{"formula": "C18H14MnN8O4", "sg": "P-1", "xc": "r2SCAN+rVV10", "E_f [eV atom⁻¹]": -0.1}
{"formula": "AgZn5Al6", "sg": "Cmmm", "xc": "DFT-r2SCAN", "E_f [eV atom⁻¹]": 0.0}
{"formula": "Cl8H2Np", "sg": "C2/m", "xc": "r2SCAN+rVV10", "E_f [eV atom⁻¹]": -1.2}
{"formula": "HNiSiTh", "sg": "P3m1", "xc": "DFT-r2SCAN", "E_f [eV atom⁻¹]": -0.8}
{"formula": "BaPdRhO6", "sg": "P312", "xc": "DFT-r2SCAN", "E_f [eV atom⁻¹]": -1.2}
{"formula": "As2TiZr2", "sg": "P4/mbm", "xc": "DFT-r2SCAN", "E_f [eV atom⁻¹]": -1.1}
{"formula": "CuSc2Zn3", "sg": "Pmm2", "xc": "DFT-r2SCAN", "E_f [eV atom⁻¹]": -0.4}
{"formula": "ErGe2Pt", "sg": "Immm", "xc": "DFT-r2SCAN", "E_f [eV atom⁻¹]": -0.9}
{"formula": "Zn2TiO4", "sg": "C2", "xc": "DFT-r2SCAN", "E_f [eV atom⁻¹]": -2.4, "observed": "Zn2TiO4 (alloy, Fd-3m): formation enthalpy = -1652 kJ/mol (298.15 K, critical compilation of thermochemical measurements)"}
{"formula": "Co5NiSc6", "sg": "Cmmm", "xc": "DFT-r2SCAN", "E_f [eV atom⁻¹]": -0.3}
{"formula": "Au5Cu2Pd5", "sg": "C2/m", "xc": "DFT-r2SCAN", "E_f [eV atom⁻¹]": -0.1}
{"formula": "Na2GaAlS4", "sg": "I-4", "xc": "DFT-r2SCAN", "E_f [eV atom⁻¹]": -1.3}
{"formula": "AuC2Rb", "sg": "P4/mmm", "xc": "DFT-r2SCAN", "E_f [eV atom⁻¹]": 0.1}
{"formula": "Cr2K2S6V", "sg": "C2/m", "xc": "DFT-r2SCAN", "E_f [eV atom⁻¹]": -1.2}
{"formula": "BiGd2I2", "sg": "P-3m1", "xc": "r2SCAN+rVV10", "E_f [eV atom⁻¹]": -1.3}
{"formula": "C14H12Br2S3", "sg": "P21212", "xc": "r2SCAN+rVV10", "E_f [eV atom⁻¹]": 0.0}
{"formula": "CdCl6PbZn", "sg": "P-31c", "xc": "r2SCAN+rVV10", "E_f [eV atom⁻¹]": -1.4}
{"formula": "CoFeLaP2", "sg": "I-4m2", "xc": "DFT-r2SCAN", "E_f [eV atom⁻¹]": -1.0}
{"formula": "Fe5O13P3", "sg": "P21/m", "xc": "r2SCAN+U", "E_f [eV atom⁻¹]": -2.1}
{"formula": "Cs3LaNp2Te6", "sg": "C2/m", "xc": "r2SCAN+rVV10", "E_f [eV atom⁻¹]": -1.5}
{"formula": "C2SSc6Se3", "sg": "C2/m", "xc": "DFT-r2SCAN", "E_f [eV atom⁻¹]": -1.6}
{"formula": "Na4AgAt5", "sg": "R-3m", "xc": "r2SCAN+rVV10", "E_f [eV atom⁻¹]": -1.0}
{"formula": "IrPtRh", "sg": "I4mm", "xc": "DFT-r2SCAN", "E_f [eV atom⁻¹]": 0.0}
{"formula": "Ga6Mn2Zr3", "sg": "Pmmn", "xc": "DFT-r2SCAN", "E_f [eV atom⁻¹]": -0.5}